First-principles data

At the PBEsol level, Tl2CdCl4 in I4/mmm (on the lattice of Cs2CdCl4) shows a theoretical minimum direct energy gap of 3.326 eV.
According to PBEsol, InGaN2 in P3m1 (-1.2% biaxial strain in the (0001) plane) has a theoretical minimum direct energy gap of 0.298 eV. As measured, In0.5Ga0.5N (alloy, wurtzite, P63mc) has a band gap of 1.75 eV (film, 295 K, optical absorption).
At the HSE06@PBE level, GaAlN2 in P3m1 shows a theoretical minimum direct energy gap of 4.198 eV.
According to HSE06@PBE, InBPSb in R3m (-1.5% biaxial strain in the (0001) plane) has a theoretical minimum direct energy gap of 1.518 eV.
According to PBEsol+SOC, PtS in P42/mmc (+3% uniaxial strain along [001], other dimensions held) (remark: doubtful: the gap is so narrow that the bands may be crossed or inverted) has a theoretical minimum direct energy gap of 0.040 eV. Measurements on PtS (tetragonal, B17, P42/mmc) find a band gap of 0.64 eV (polycrystal, thermal gap, p-type).
According to GW (G0W0 from PBE), sinoite (Si2N2O) (at 12 GPa) has a theoretical minimum direct energy gap of 8.128 eV.
According to PBE, cubic CaF2 (-1.5% biaxial strain in the (001) plane) has a theoretical minimum direct energy gap of 7.519 eV. Experimentally, unstrained CaF2 (fluorite, Fm-3m) has a smallest direct gap of 11.7 eV (single crystal, Γ15-Γ1 interband transition, above exciton peak, reflection spectra).
At the HSE06@PBE level, zinc-blende ZnSe in F-43m (+1.5% biaxial strain in the (001) plane) shows a theoretical minimum direct energy gap of 2.230 eV. Measurements on ZnSe (F-43m) find a band gap of 2.7 eV (p-type).
According to HSE06, rosiaite (PbSb2O6) (at 6 GPa) has a theoretical minimum direct energy gap of 3.472 eV.
According to AM05+U, zinc-blende CdSe in F-43m has a theoretical minimum direct energy gap of 0.559 eV. In experiments on it, the band gap is 1.7 eV (zincblende, 300 K).
At the PBE0@PBE level, Cd2ZnS3 in I-4m2 shows a theoretical minimum direct energy gap of 3.036 eV.
According to PBEsol, cassiterite (SnO2) (+1.5% biaxial strain in the (001) plane, other dimensions held) has a theoretical minimum direct energy gap of 0.579 eV. Experiment gives unstrained SnO2 (P42/mnm) a band gap of 3.6 eV (bulk).